Computed values

crystal; space group; case; theory; remark; calculated direct band gap [eV]; measured
CdAuF5; P-1; -1.5% biaxial strain in the (001) plane; evGW0@r2SCAN; -; 6.901; -
Ca2PbCl6; P-31m; -1.5% biaxial strain in the (0001) plane; TASK; -; 5.777; -
h-tungsten(VI) oxide; P6/mmm; -; AM05; -; 1.248; WO3 (P21/c): smallest direct gap = 3.5 eV (direct optical gap, photoelectrochemical)
Li6PO5Br; F-43m; -; DFT-PBEsol; -; 5.289; -
AsS2; P21; -; vdW-DF3-opt2; -; 1.024; -
Y3ScO6; R-3; +4.5% uniaxial strain along [0001]; TPSSh; -; 5.424; -
MgCd2Hg2Te5; Imm2; -; r2SCAN0; -; 1.805; -
Cs2NiIClBr2; Pm; on the lattice of Cs2PtIClBr2; RS-DDH; -; 4.550; -
hafnium trisulfide; Cmcm; -; N12-SX; -; 1.855; HfS3 (monoclinic ZrSe3-type, P21/m): smallest direct gap = 2.3 eV (nanostructure, UV-vis-NIR absorption)
carbon diselenide; P42/mnm; at 4 GPa; rVV10; -; 1.401; -
PbZn6S7; R3m; -; BEEF-vdW; -; 1.126; -
CdI2-type silicon disulfide; -; -; rev-vdW-DF2; -; 1.939; -
MgCdZn2O4; Cmmm; -; PBEsol+SOC; -; 0.815; -
SeO2Cl2; Fdd2; -; r2SCAN+D3(BJ); -; 2.875; -
C12H4I4Se2S4; P-1; at 4 GPa; DFT (LDA); doubtful: the gap is so narrow that the bands may be crossed or inverted; 0.036; -
MgZrTe2; P63/mmc; -; vdW-DF2; -; 0.211; -